Simulation summary

| Compound | Space group | Case | Functional | Remark | Result | observed |
|---|---|---|---|---|---|---|
| HgSnSe2 | P4/mmm, no. 123 | - | rVV10 | - | elastic Debye temperature 185.7 K | - |
| Ti2MoCu | P4/mmm, no. 123 | - | MS1 | - | calculated band gap 0.00 eV | - |
| NbW3S8 | R-3m, no. 166 | - | BEEF-vdW | - | formation energy -0.68 eV/atom | - |
| VMnIrNi | Pmmm, no. 47 | +2% uniaxial strain parallel to [100] | optB88-vdW | doubtful | magnetic moment 0.45 μB/atom | - |
| Sc4Sb3Se | Pmm2 | - | DFT (LDA) | - | density of states within about 0.2 eV of the Fermi level 0.431 states/eV per atom | - |
| Hf2ZrRh | P4/mmm, no. 123 | +1.6% uniaxial strain parallel to [110] | rVV10 | - | density of states within about 0.2 eV of the Fermi level 0.994 states/eV per atom; mean Fermi velocity 3.290 10⁵ m/s; energy relative to the unstrained cell 1.965 meV/atom; uniaxial stress, positive in tension 1.958 GPa | - |
| ordered PbSnS1.5Se0.5 | Cm, no. 8 | - | hybrid DFT (HSE06) | - | formation energy -0.46 eV/atom | - |
| CrB-type WB | - | +2.4% uniaxial strain parallel to [010] | DFT (PBEsol) | without LO-TO splitting | highest zone-center phonon 708 cm-1 | - |
| Ba2Zn3 | R-3m, no. 166 | - | DFT (PBEsol) | - | volume 31.5 Å³/atom | - |
| Al3As2Sb | Imm2, no. 44 | - | N12 | doubtful | hole mass (harmonic mean over directions) 0.228 m_e | - |
| NaMoAl2F6 | Fm-3m, no. 225 | at the lattice parameters of NaMoTl2F6 | evGW0@r2SCAN | - | calculated band gap 3.04 eV | - |
| GeS2 | I-42d, no. 122 | - | DFT (LDA) | doubtful: it relaxed to a cell whose proportions differ from the given one's by over 8% | volume 22.0 Å³/atom | volume = 22.88 Å³/atom (diffraction) |
| C | R-3m, no. 166 | +3.6% uniaxial strain parallel to [0001] | GFN1-xTB (tight binding) | doubtful: the k-mesh, or the interpolation on it, may be too coarse; without LO-TO splitting | highest zone-center phonon 1513 cm-1 | unstrained C (diamond, Fd-3m): highest zone-centre phonon = 1332 cm⁻¹ (single crystal, Raman) |
| CsHO | Cmc21 | -1.5% biaxial strain in the (001) plane | GW (G₀W₀@PBE) | - | calculated smallest direct gap 6.015 eV | - |
| FeCo4Mn | P6/mmm, no. 191 | -1.2% uniaxial strain parallel to [0001] | SevenNet-0 (machine-learned potential) | - | energy relative to the unstrained cell 1.326 meV/atom; uniaxial stress, positive in tension -3.210 GPa | - |
| CdAgRhH6 | F-43m, no. 216 | - | DFT (r2SCAN) | - | lowest optical phonon at the zone centre (negative if imaginary) -413.7 cm⁻¹; mean electronic relative permittivity 6.054; long-wavelength refractive index (mean over directions) 2.461; birefringence (extraordinary less ordinary index) 0.000 | - |
| MgTi2Pt2 | Immm | on the lattice of MgSc2Pt2 | DFT (r2SCAN) | - | density of states within about 0.2 eV of the Fermi level 0.732 states/eV per atom; spin polarisation near the Fermi level -9.16 %; largest spin moment on one atom 0.838 μB; Drude plasma energy (mean over directions) 3.966 eV; resistivity times mean free path, ρλ (mean over directions) 13.10 10⁻¹⁶ Ω m² | - |
| TiMnCoSn | F-43m, no. 216 | +3% biaxial strain parallel to (001) | DFT (r2SCAN) | - | density of states within about 0.2 eV of the Fermi level 0.127 states/eV per atom; energy relative to the unstrained cell 27.57 meV/atom; mean in-plane stress, positive in tension 10.33 GPa | - |
| rutile MoO2 | - | - | PBEsol+DMFT | - | calculated band gap 0.00 eV | - |
| FeOsRhGe | F-43m, no. 216 | - | DFT (PBEsol) | - | elastic constant C12 217.0 GPa; elastic constant C44 111.1 GPa; largest spin moment on one atom 2.985 μB; Poisson's ratio (Hill average) 0.354; longitudinal speed of sound in a polycrystal 5.219 km/s; transverse speed of sound in a polycrystal 2.484 km/s | - |
| HfThI8 | I-4m2, no. 119 | - | DFT (PBEsol) | - | formation energy -1.21 eV/atom | - |
| CsKSn2O3 | C2, no. 5 | - | DFT (r2SCAN) | - | calculated smallest direct gap 1.747 eV | - |
| Al2In2AsBi3 | Pmm2 | - | DFT (r2SCAN) | - | formation energy -0.13 eV/atom | - |
| ordered In1.5Ga0.5NAs | P3m1, no. 156 | - | hybrid DFT (HSE06) | doubtful: it includes the strain energy of another functional's geometry | formation energy 0.03 eV/atom | - |
| Ti2Nb2Ru | I4/mmm, no. 139 | - | mBEEF | - | density of states within about 0.2 eV of the Fermi level 0.987 states/eV per atom | - |
| ordered Mo0.5W0.5Co3 | Cmmm, no. 65 | - | DFT (PBEsol) | - | mean distance from W to its 12 nearest neighbours 2.517 Å | - |
| Au2CS3 | P21/m | - | rVV10 | - | bulk modulus 31 GPa | - |
| Ga2Al2P3Sb | C2 | - | DFT (LDA) | - | hole mass (harmonic mean over directions) 0.228 m_e | - |
| Cs2AuAs | Cmcm | at 4 GPa | DFT (PBEsol) | - | volume 30.0 Å³/atom | - |
| Ru4Al3Ge | P4/mmm, no. 123 | at the lattice parameters of Fe4Al3Ge | DFT (PBEsol) | without LO-TO splitting | highest zone-center phonon 438 cm-1 | - |
| Ti2VC3 | P-3m1, no. 164 | - | PET-OMAD-S (machine-learned potential) | - | volume 9.5 Å³/atom | - |
| inverse spinel Fe3O4 | - | - | AM05 | doubtful: the run may have ended in a false, metastable or unconverged electronic or spin state | magnetic moment 1.85 μB/atom | saturation moment per atom = 0.583 μB (spinel, natural magnetite) |